Calculated properties

r2SCAN meta-GGA run on monoclinic Nb2CaO6 (space group C2/m) finished: volume = 13.8 A^3/atom; vs experiment: Nb2CaO6 (Pbcn): volume 12.41 Å³/atom (diffraction)
HSEsol run on NiAu3 (space group P4/mmm) finished: computed band gap = 0.00 eV